DFT results

- lead tantalum selenide PbTa2Se4 (No. 44): r²SCAN magnetization M 0.00 μB/atom
- thorium oxyselenide (No. 129): r²SCAN+rVV10 theoretical density 9.52 g/cc, cohesive energy per atom 7.27 eV per atom; vs expt.: density = 9.61 g/cm³ (PbFCl type, directly measured density)
- In2GaSbSe3 (P3m1): HSE calculated band-gap energy 0.44 eV
- D023 HfAl3 (I4/mmm): PBEsol, at 300 K with vibrations mean atomic volume at T = 300 K from the PBEsol functional with lattice vibrations 16.95 Å³/atom
- AgPbSeF (P4/nmm): r²SCAN+rVV10 magnetization M 0.00 μB/atom
- InPb2Bi (P4/mmm): r²SCAN+rVV10 formation energy from the elements 0.03 eV per atom
- zirconium ruthenium arsenide ZrRuAs (No. 189): GGA-PBEsol formation energy from the elements -0.92 eV per atom
- sodium copper sulfide NaCuS (No. 194), gap: HSE06, wavelength: 589, thickness: 500: r²SCAN with spin-orbit coupling, by independent particles and with the shift to HSE06's gap, at long wavelengths n(0) (IPA, with SOC) 2.39, static-limit birefringence Δn(0) at the independent-particle level (SOC included) 0.446
- copper(I) azide (No. 141): HSE calculated minimum direct energy gap 2.35 eV; vs expt.: CuN3 (I41/a): band gap = 4.17 eV
- Ca2MnH6 (Fm-3m): r²SCAN highest Γ-point phonon frequency without LO–TO splitting 1680 1/cm, lowest optical phonon frequency 207 1/cm, in-phase vibration frequency of H and its periodic replicas 1157 1/cm
- PdSbAs (No. 198): r²SCAN theoretical density 8.13 g/cc, ΔE vs. competing phases 11 meV atom⁻¹, cohesive energy per atom 3.51 eV per atom, electronic DOS g(E_F) 0.25 per eV per atom
- ZrBr2Cl2 (P2/c): HSE06+D3 formation energy from the elements -1.77 eV per atom
- sodium gallium aluminum fluoride Na3GaAl2F12 (No. 1): r²SCAN, of the electrons alone, at long wavelengths real part of the refractive index 1.332, birefringence Δn 0.013
- B2 thorium monotelluride: r²SCAN, for the best-conducting or the mean polarisation energy of the first plasmon for the polarisation of highest conductivity or averaged over polarisations 15.67 eV
- Li2Si (R-3m): r²SCAN formation energy from the elements -0.23 eV per atom
- Lu2HgO2Cl4 (No. 164): r²SCAN V/N 21.4 Å³/atom
- strontium cyanamide (No. 140): r²SCAN magnetization M 0.00 μB/atom
- Hg6TaTe4F9 (No. 156): r²SCAN theoretical density 6.55 g/cc, ΔE vs. competing phases 37 meV atom⁻¹, cohesive energy per atom 3.04 eV per atom
- CaB3O5F (No. 4): r²SCAN static k value 5.6
- cadmium hydroxide (No. 164): r²SCAN+rVV10 electron effective mass for density of states calculations 0.34 m0, electron effective mass in the lightest direction 0.30 m0, m*_e along the heaviest axis 0.46 m0, energy separation to the next conduction band at the CBM 4.52 eV, hole DOS mass 4.51 m0, effective hole mass m_h* along the direction of smallest mass 1.01 m0
- barium indium tantalate (No. 225): HSE calculated minimum direct energy gap 5.97 eV, theoretical density 7.77 g/cc, ΔE vs. competing phases -65 meV atom⁻¹
- B20 manganese monosilicide: r²SCAN magnetization M 1.01 μB/atom; vs expt.: saturation moment per atom = 0.2 μB (B20, spontaneous moment per Mn; helimagnetic in zero field)
- B2 TmMg: PBEsol, at 300 K with vibrations mean atomic volume at T = 300 K from the PBEsol functional with lattice vibrations 25.79 Å³/atom; vs expt.: volume = 26.24 Å³/atom (diffraction)
- GaHf2GeTe2 (No. 115): r²SCAN+rVV10 theoretical density 9.94 g/cc, ΔE vs. competing phases 27 meV atom⁻¹, cohesive energy per atom 4.99 eV per atom, electronic DOS g(E_F) 0.20 per eV per atom